Within HSE12s, tetragonal Ta8Hg in I4/mmm is found to have a volume of 18 Å³/atom. Measurements on unstrained Bi3S3O2 (I4/mmm) find a volume of 20.31 Å³/atom (diffraction). Within PET-OMAD-S+D3(BJ) (machine-learned potential), tetragonal Bi3S3O2 in I4/mmm (under uniaxial strain of -1.5% in the [100] direction) is found to have a volume of 20 Å³/atom. Within DFT-HSE06, orthorhombic MgZr2In in Cmmm is found to have a density of states within about 0.4 eV of the Fermi level of 0.665 states/eV per atom. MnGe2SeTe2 in P3m1 was studied in SCAN+rVV10 (remark: not the ground state), where its largest spin moment on one atom equals 4.374 μB. orthorhombic Ba3Sn2O7 in Cmmm was studied in r2SCAN+D3(BJ), where its hole mass (harmonic mean over directions) equals 1.294 m_e. Within DFT-PBEsol, ScInAl2N4 in P-4m2 (-2.4% biaxial strain in the (100) plane) is found to have a volume of 12 Å³/atom. Within MVS, monoclinic LiAg2Ga3O6 in C2/m is found to have a mean electron mass of 0.43 m_e. Within TM, hexagonal AlCu in P6/mmm (under uniaxial strain of +2.4% in the [1-100] direction) (remark: doubtful) is found to have an energy relative to the unstrained cell of 1.480 meV/atom. CsGeO6I in P312 (on the lattice of RbGeO6I) was studied in PBE0, where its calculated band gap equals 5.4 eV. Ag3UO4 in I4/mmm was studied in DFT-PBEsol, where its volume equals 14 Å³/atom. Within DFT-PBEsol, trigonal WMoSi2C4 in P3m1 (under uniaxial strain of +1% in the [0001] direction) (remark: without LO-TO splitting) is found to have a top optical phonon of 803 cm-1. orthorhombic PtPd3 in Cmmm was studied in DFT-PBEsol, where its energy of formation equals 0.0 eV/atom.